Computed values

orthorhombic TiTaWMo [Cmm2], biaxial ε∥ = -0.8%, (010) plane; EAM (force field); volume: 16.5 Å³ per atom
cadmium chromium selenide spinel; PBEsol; volume: 21.7 Å³ per atom [expt.: volume = 22.12 Å³/atom (diffraction)]
monoclinic InBNSb [Cm]; vdW-DF-cx; volume: 16.9 Å³ per atom
tetragonal Bi2TiAlO6 [P4/mmm], at p = 1.5 GPa; PBEsol; volume: 11.4 Å³ per atom
monoclinic HfNbGe2Si2 [C2], uniaxial strain ∥ [010]: +1%; PET-OMat-S (machine-learned potential); volume: 16.4 Å³ per atom
Cu2ZnGeSe4 [I-4], -4.5% biaxial strain in the (100) plane; r2SCAN; volume: 20.9 Å³ per atom [expt.: unstrained Cu2ZnGeSe4 (I-42m): volume = 21.73 Å³/atom (diffraction)]
cubic KLaHf2O6 [Fm-3m], at p = 12 GPa; r2SCAN; volume: 13.1 Å³ per atom
trigonal GaAl2PAs2 [P3m1], uniaxial strain ∥ [0001]: -0.75%; PBEsol+D3; volume: 21.7 Å³ per atom
triclinic HfGeZr2O8 [P1]; PBE; volume: 11.5 Å³ per atom
monoclinic Sr3ZnVO6 [Cc]; PBE+U; volume: 13.9 Å³ per atom
triclinic In4NPAs2 [P1], Cm atomic arrangement with 54% mixed pairs; r2SCAN; volume: 24.1 Å³ per atom
ZrC [P63mc]; r2SCAN; volume: 16.4 Å³ per atom [expt.: ZrC (Fm-3m): volume = 12.98 Å³/atom (298 K, diffraction)]
orthorhombic PbAs2S4 [Pnma]; PBE; volume: 23.7 Å³ per atom [expt.: volume = 23.16 Å³/atom (diffraction)]
monoclinic MgZn4O5 [C2/m], uniaxial strain ∥ [001]: +2.25%; r2SCAN; volume: 9.7 Å³ per atom
cubic MgNi2Zn [Fm-3m]; LDA; volume: 11.8 Å³ per atom
monoclinic TiVO4 [P21/c]; MACE-MPA-0 (machine-learned potential); volume: 10.6 Å³ per atom